Computed values

1. AlB4Sb5 (space group Imm2): r²SCAN volume 20.2 A^3/atom
2. Sr₇In₃O₂ (space group Cmmm), -2% uniaxial strain along [100]: MACE-MPA-0 (machine-learned potential) volume 28.7 A^3/atom
3. Mg₃Cd₂HgSe₆ (space group P3m1), at 4 GPa: MACE-MPA-0 (machine-learned potential) volume 26.6 A^3/atom
4. Li₂MgI₄ (space group Cmmm): PBEsol volume 29.4 A^3/atom
5. Ge₇C (space group Pmm2), +2% biaxial strain in the (010) plane: PBEsol volume 20.4 A^3/atom
6. Sr2PtNiO6 (space group R-3): r²SCAN volume 11.8 A^3/atom
7. SrO2 (space group Pnma), at 10 GPa: rMS-RPBEl volume 13.4 A^3/atom; vs measured: SrO2 (I4/mmm) at ambient pressure: volume = 13.76 Å³/atom (diffraction)
8. diamond cubic Si (space group Fd-3m): PET-OMat-S (machine-learned potential) volume 20.4 A^3/atom; vs measured: volume = 20.02 Å³/atom (diffraction)